Computed values

Calculations on Se1 Te2 Y4 in R-3m with r²SCAN+D3(BJ)-ATM yield a formation energy of -1.46 eV per atom.
With DFT (PBEsol), we obtain for O4 Sn2 Ti1 in P4<sub>2</sub>/mbc (under biaxial strain of +3% in the (001) plane) a mean electron effective mass of 1.04 electron masses.
With DFT-LDA, we obtain for As1 Nb1 Ni1 in P-62m an elastic constant C33 of 268.8 GPa, an elastic constant C44 of 100.7 GPa, a Poisson's ratio (Hill average) of 0.339, a longitudinal speed of sound in a polycrystal of 5.921 km/s, a transverse speed of sound in a polycrystal of 2.920 km/s and an elastic Debye temperature of 408.8 K.
Calculations on CsSnBr3 in P4/mbm (on the lattice of CsPbBr3) with hybrid DFT (HSE06) yield an onset of strong absorption (10 per μm) of 2.593 eV, a reflectance at 589 nm of 16.88 %, a refractive index at 589 nm of 2.352, an extinction coefficient at 589 nm of 0.286, a refractive index at 193 nm of 1.487 and an extinction coefficient at 193 nm of 0.674.
Calculations on B1 C3 Ir2 in Fmm2 with hybrid DFT (HSE06) yield a bulk modulus of 347 GPa.
With PBEsol+D3, we obtain for HgAl2O4 in P-42m (remark: doubtful: it includes the strain energy of another functional's geometry) a formation energy of -2.14 eV per atom.
In experiments on RbErS2 (R-3m) at ambient pressure, the volume is 26.67 Å³/atom (293 K, diffraction). With DFT (r2SCAN), we obtain for RbErS2 in R-3m (at 2 GPa) a volume of 25.9 Å³ per atom.
With DFT (r2SCAN), we obtain for Au3 Co2 Cu3 in P2/m a mean distance from the Co site to its 12 nearest neighbours of 2.658 Å.
Calculations on Br4 I1 In5 in C2/m (sheared by +2.4% between the [001] and [010] axes) with DFT (r2SCAN) (remark: doubtful) yield a mean electron effective mass of 0.28 electron masses.
With DFT-LDA, we obtain for In1 Lu1 Sr2 Te4 in P2/m a reflectance at 589 nm of 36.40 %, a refractive index at 589 nm of 3.899, an extinction coefficient at 589 nm of 0.723, a refractive index at 193 nm of 0.970 and an extinction coefficient at 193 nm of 1.839.
Calculations on Ba1 Ga2 Se4 in Cccm (under biaxial strain of +2.25% in the (010) plane) with DFT (PBEsol) yield a mean electron effective mass of 0.38 electron masses.
Calculations on In1 V3 in P4/mmm with rev-vdW-DF2 yield an elastic constant C13 of 106.2 GPa, an elastic constant C33 of 193.3 GPa, an elastic constant C44 of 72.41 GPa, a Poisson's ratio (Hill average) of 0.293, a longitudinal speed of sound in a polycrystal of 5.686 km/s and a transverse speed of sound in a polycrystal of 3.077 km/s.
With DFT (r2SCAN), we obtain for Al5 As1 Ga3 P7 in R3m (under biaxial strain of +0.75% in the (0001) plane) a mean electron effective mass of 0.37 electron masses.
With HSE06+D3(BJ), we obtain for S1 Se5 Ti2 in Pm a theoretical band gap of 0.58 eV.
Calculations on Al1 Ge1 S3 in P-31m (in the InGeS<sub>3</sub> lattice) with r²SCAN+D3(BJ) (remark: doubtful: a control may not isolate what it is meant to, or may not be quite as described) yield a bulk modulus of 22 GPa.
With PBEsol+D3(BJ), we obtain for hexagonal La<sub>2</sub>O<sub>3</sub> (sheared by +4.5% between the [1-100] and [0001] axes) an energy relative to the unstrained cell of 7.268 meV/atom and a shear stress of 3.334 GPa.
With rVV10, we obtain for C<sub>4</sub>H<sub>9</sub>NO<sub>4</sub>Se in Pc (at a pressure of 1 GPa) a hole mass (harmonic mean over directions) of 1.926 m_e.
Calculations on Ru1 S2 Sc6 in P-62m with MACE-MPA-0 (machine-learned potential) yield a lowest optical phonon at the zone centre (negative if imaginary) of 68.88 cm⁻¹.
Measurements on BN (hexagonal (layered), P63/mmc) find a smallest direct gap of 6.42 eV (film, 300 K, photocurrent excitation spectroscopy). With DD-RSH-CAM, we obtain for r-BN in R3m (sheared by +4.5% between the [1-100] and [11-20] axes) a theoretical smallest direct gap of 7.487 eV.
With HSE06+D3, we obtain for C15H10Te2 in P-1 a volume of 12.4 Å³ per atom.
With DFT (r2SCAN), we obtain for Al6 Cu1 Pt1 Rh1 in P4mm a formation energy of -0.49 eV per atom.
Calculations on Fe12Co3Ni in Pm-3m with AM05 yield a density of states within about 0.4 eV of the Fermi level of 0.785 states/eV per atom, a spin polarisation near the Fermi level of -24.72 % and a largest spin moment on one atom of 2.613 μB.
With DD-r²SCANH+SOC, we obtain for C1 Te2 in Pbcn a theoretical smallest direct gap of 1.949 eV.
Calculations on Ag1 Al1 In1 Sc1 in Pmmm (-0.75% [010] uniaxial strain) with DFT (r2SCAN) yield a longest distance from Ag to its first shell of neighbours of 3.025 Å and a mean transverse strain of 0.223 %.